Simulation summary

At the PBE level, a Nb substitutional on Ta (Nb_Ta) (site 1 of 2) in trigonal C₂SiTa (space group P3m1, #156) (at a (0001) biaxial strain of +1.5% (ordered structure's axes), site fraction 1/8) shows a unit-cell parameter a of 3.270 Å, a unit-cell edge length c of 10.91 Å, an average distance from the dopant site to its 4 nearest neighbors of 2.101 Å and a per-atom volume change ΔV/V_0 of 0.005 %. In experiments on AlNaO6Si2 (C2/c), a = 9.428, b = 8.565, c = 5.226 Å (single crystal, single-crystal X-ray diffraction, on the paper's own axes) and the density is 3.32 g/cm³ (jadeite, specific gravity, approximate, natural gem material). At the PBEsol level, jadeite (AlNaO₆Si₂) (space group C2/c, #15) shows a unit-cell parameter a of 9.468 Å, a cell length b of 8.590 Å, a unit-cell edge length c of 5.244 Å, a calculated density of 3.302 g/cm³, a mean nearest-neighbour distance of 1.722 Å and a β (conventional cell) of 107.6 degrees. According to PBEsol, monoclinic PdPtTe₄ (space group P2/m, #10) has a unit-cell parameter a of 5.109 Å, a cell length b of 4.041 Å and a unit-cell edge length c of 7.000 Å. At the r2SCAN level, B substituting for C in β-K2CO3 (space group C2/c) (8.33% B) shows a unit-cell parameter a of 5.600 Å, a cell length b of 10.06 Å, a unit-cell edge length c of 6.753 Å, an average distance from the dopant site to its 3 nearest neighbors of 1.358 Å and a per-atom volume change ΔV/V_0 of 0.398 %. According to r2SCAN, a Mn substitutional on Co (Mn_Co) in orthorhombic CoNi₂Si₆ (space group Immm, #71) (substituted fraction x = 1/4) has a unit-cell parameter a of 3.774 Å, a cell length b of 5.355 Å, a unit-cell edge length c of 11.36 Å, an average distance from the dopant site to its 8 nearest neighbors of 2.302 Å and a per-atom volume change ΔV/V_0 of 0.498 %. At the PBE level, orthorhombic AgAlCu₂ (space group Cmmm, #65) shows a unit-cell parameter a of 5.581 Å, a cell length b of 7.026 Å and a unit-cell edge length c of 2.896 Å. At the PBEsol level, orthorhombic Al₈CdCu₃ (space group Cmmm, #65) shows a unit-cell parameter a of 8.269 Å, a cell length b of 11.86 Å and a unit-cell edge length c of 4.104 Å. At the PBEsol level, a C substitutional on N (C_N) (next to 4 Al and 2 Sc) in orthorhombic Al₂N₅Sc₃ (space group Immm, #71) (20% C substitution) shows a unit-cell parameter a of 3.046 Å, a cell length b of 4.426 Å, a unit-cell edge length c of 15.36 Å, an average distance from the dopant site to its 6 nearest neighbors of 2.182 Å and a per-atom volume change ΔV/V_0 of 2.523 %. According to PBE, a vanadium substitutional on Ti in rhombohedral CoNiSi₃Ti (space group R3m, #160) (at a (0001) biaxial strain of -1% (ordered structure's axes), site fraction 1/4) has a unit-cell parameter a of 3.802 Å, a unit-cell edge length c of 19.56 Å, an average distance from the dopant site to its 10 nearest neighbors of 2.573 Å and a per-atom volume change ΔV/V_0 of -0.769 %. At the PBEsol level, triclinic AlGa₂O₆Sc (space group P1, #1) shows a unit-cell parameter a of 6.159 Å, a cell length b of 6.330 Å, a unit-cell edge length c of 6.652 Å, a calculated density of 4.733 g/cm³, a mean nearest-neighbour distance of 1.856 Å and an average distance from Al to its 4 nearest neighbors of 1.840 Å. According to LDA, a Mo substitutional on Ti (Mo_Ti) in trigonal CHfN₂Ti₂ (space group P-3m1, #164) (substituted fraction x = 1/8) has a unit-cell parameter a of 3.075 Å, a unit-cell edge length c of 7.394 Å, an average distance from the dopant site to its 6 nearest neighbors of 2.182 Å and a per-atom volume change ΔV/V_0 of 0.290 %. At the rVV10 level, V substituting for W in WMoS2Te2 (space group P3m1) (1 in 4) shows a unit-cell parameter a of 3.416 Å, a unit-cell edge length c of 13.07 Å, an average distance from the dopant site to its 6 nearest neighbors of 2.565 Å and a per-atom volume change ΔV/V_0 of -0.453 %. Experimentally, GaSb (F-43m) has a density of 5.619 g/cm³ (single crystal, 293 K). At the PBEsol level, tetragonal GaSb (space group I-4m2, #119) shows a unit-cell parameter a of 5.452 Å, a unit-cell edge length c of 3.063 Å, a calculated density of 6.983 g/cm³, a mean nearest-neighbour distance of 2.832 Å and a minimum interatomic distance of 2.832 Å. At the PBEsol level, a Nb substitutional on Zr (Nb_Zr) in hexagonal HfZr (space group P-6m2, #187) (-3% biaxial strain in the (0001) plane, 1/18 doping) shows a unit-cell parameter a of 3.076 Å, a unit-cell edge length c of 5.160 Å, an average distance from the dopant site to its 12 nearest neighbors of 3.071 Å and a per-atom volume change ΔV/V_0 of -0.279 %. At the PBE+D3(BJ) level, P substituting for S in InGaSSe (space group P-6m2) (1 in 8) shows a unit-cell parameter a of 3.818 Å, a unit-cell edge length c of 15.97 Å, an average distance from the dopant site to its 3 nearest neighbors of 2.362 Å and a per-atom volume change ΔV/V_0 of -0.917 %. At the LDA level, a Hf substitutional on Nb (Hf_Nb) in rhombohedral N₄NbTi₃ (space group R-3m, #166) (substituted fraction x = 1/4) shows a unit-cell parameter a of 2.986 Å, a unit-cell edge length c of 29.44 Å, an average distance from the dopant site to its 6 nearest neighbors of 2.174 Å and a per-atom volume change ΔV/V_0 of 0.573 %.